Calculated properties

Calculations on Zr3Ti3Sn2Si [P-62m] with PET-MAD-S 1.6 (machine-learned potential) yield an enthalpy of formation of -0.66 eV atom⁻¹. Calculations on Bi substituting for Sb in SrCu2AsSb [P4/nmm] (1 in 8) with HISS yield a D(E) averaged from about 0.4 eV below to about 0.4 eV above E_F of 0.268 states/eV per atom. With PBEsol, we obtain for a (110) slab of tetragonal CoCrV4 [P4/mmm] (6.1 Å film) a WF of 4.79 eV. With r2SCAN, we obtain for tetragonal Co2CaSiGe [I4mm] an enthalpy of formation of -0.49 eV atom⁻¹. With HSE06, we obtain for chlorine replacing selenium (site 2 of 2) in rhombohedral CrNaSe2 [R3m] (1 in 14) a calculated maximum gap around the Fermi energy of 1.020 eV, a calculated highest occupied to lowest unoccupied eigenvalue gap of 0.210 eV, a total spin magnetic moment of the cell of 22 μB and a highest spin magnetic moment among all atomic sites of 3.388 μB. Calculations on palladium replacing copper (site 1 of 3) in tetragonal Cu3NiZr2Si4 [P-4m2] (1 in 12) with r2SCAN+SOC (remark: doubtful: it includes the strain energy of another functional's geometry) yield a ΔE_sub of -0.48 eV. With PBEsol, we obtain for a (100) slab of tetragonal Be2SrP2 [I4/mmm] (9.1 Å film) an IP of 4.01 eV. With PET-OMat-S (machine-learned potential), we obtain for tetragonal MnHf4 [I4/m] an enthalpy of formation of -0.06 eV atom⁻¹. Calculations on sulfur replacing selenium in α-germanium selenide (1 in 16) with r2SCAN+rVV10 yield a ΔE_sub of -0.22 eV. With HSE06, we obtain for a (10-10) slab of hexagonal Ga2Au3Pd3 [P-62m] (6.1 Å film) (remark: doubtful: it includes the strain energy of another functional's geometry) a γ_surf of 1.12 J m-2. With r2SCAN+D3(BJ), we obtain for indium replacing germanium (3-fold site) in monoclinic Hf2Ge3SiN8 [Cm] (1 in 6) a ΔE_sub of 1.36 eV. Calculations on a (010) slab of monoclinic ZnCd3S3Se [Cm] (8.1 Å film) with HLE16 yield an EA of 4.52 eV. With WC, we obtain for a (010) slab of monoclinic Cs2HOCl [P2_1/m] (9.3 Å film) an EA of 1.31 eV. With r2SCAN+SOC, we obtain for a (001) slab of orthorhombic HgCs2Br [Cmcm] (5.2 Å film) an IP of 1.82 eV. Calculations on TlFeSe2 [C2/m] with OFR2 (remark: not the ground state; doubtful) yield a D(E) averaged from about 0.2 eV below to about 0.2 eV above E_F of 0.633 states/eV per atom. Calculations on a neutral vacancy on the iridium sublattice in cubic Rh7Ir [Fm-3m] (32-atom cell) with r2SCAN yield a D(E) averaged from about 0.4 eV below to about 0.4 eV above E_F of 1.264 states/eV per atom. With PBEsol, we obtain for a neutral Ba vacancy (next to 12 Ba and 2 Mg) in Ba8Mg [I4/mmm] (27-atom cell) a D(E) averaged from about 0.4 eV below to about 0.4 eV above E_F of 1.473 states/eV per atom. Calculations on Sn substituting for Si (next to 6 Ni and 2 Si) in PtNi3Si4 [P21/m] (1 in 16) with r2SCAN+SOC (remark: doubtful: it includes the strain energy of another functional's geometry) yield a ΔE_sub of 1.01 eV. With r2SCAN+D3(BJ), we obtain for a 2D sheet of monoclinic Sn2VS4Se2 [C2/m] (2 layers) a highest spin magnetic moment among all atomic sites of 1.208 μB. With r2SCAN, we obtain for a (010) slab of orthorhombic BiMnS2Cl [Pnma] (5.7 Å film) (remark: not the ground state) an IP of 4.87 eV. With HISS, we obtain for rhodium replacing platinum in tetragonal PtFr2H2 [I4/mmm] (1 in 5) a calculated highest occupied to lowest unoccupied eigenvalue gap of 1.370 eV, a total spin magnetic moment of the cell of 1 μB and a highest spin magnetic moment among all atomic sites of 0.665 μB. Calculations on a (010) slab of orthorhombic silver aluminum sulfide [Pna2_1] (11.8 Å film) with r2SCAN yield a γ_surf of 0.53 J m-2. When undoped ScVO4 (I41/amd) is measured, the optical gap is 3.49 eV (77 K, lowest band of the luminescence excitation spectrum). Calculations on a neutral V vacancy in ScVO4 [P2/c] (48-atom cell) with DD-RSH-CAM (remark: doubtful) yield a calculated maximum gap around the Fermi energy of 3.535 eV, a calculated highest occupied to lowest unoccupied eigenvalue gap of 3.535 eV, a total spin magnetic moment of the cell of 1 μB and a highest spin magnetic moment among all atomic sites of 1.234 μB. With HISS, we obtain for the (100) surface of Pt5Cu2Ga [Pbam] (8.1 Å film) a D(E) averaged from about 0.2 eV below to about 0.2 eV above E_F of 0.506 states/eV per atom. Calculations on tetragonal zinc tin antimonide [I-42d] with MACE-MPA-0 (machine-learned potential) yield an atomic volume of 32.2 Å³ per atom. With HSE06, we obtain for chlorine replacing bromine (11-fold site) in hexagonal bromide of Millon's base [P6_3/mmc] (1 in 8) a unit-cell parameter a of 6.673 angstrom, a c-axis lattice parameter of 11.26 angstrom, a doped-site bond distance d_avg, averaged over the 11 nearest neighbours of 3.550 angstrom and a relative change in mean atomic volume of -0.274 %. With r2SCAN, we obtain for K4Li3AgTi2S8 [P1] an average distance d_avg from Li to the 3 nearest atoms of 2.483 angstrom. With r2SCAN, we obtain for a (100) slab of tetragonal NaCsTe [P4/nmm] (13.1 Å film) an EA of 1.65 eV. With EAM (force field), we obtain for a (110) slab of tetragonal NiPt5Co4 [P4/mmm] (3.8 Å film) a γ_surf of 2.64 J m-2. With HSE06, we obtain for a neutral zinc-on-copper antisite (13-fold site) in hexagonal Zn2Cu7 [P-62m] (27-atom cell, Zn-rich) (remark: doubtful: it includes the strain energy of another functional's geometry) a defect formation energy of -0.07 eV. With r2SCAN+rVV10, we obtain for germanium replacing nickel in L12 FeNi3 [Pm-3m] (1 in 24) (remark: doubtful: it includes the strain energy of another functional's geometry) a ΔE_sub of 0.16 eV. With MS-B86bl, we obtain for a neutral Au vacancy (next to 3 Au, 3 In and 5 Ni) in PdNi3Au3In3 [P3m1] (30-atom cell, from the pure elements) (remark: doubtful: it includes the strain energy of another functional's geometry) a defect formation energy of 1.78 eV.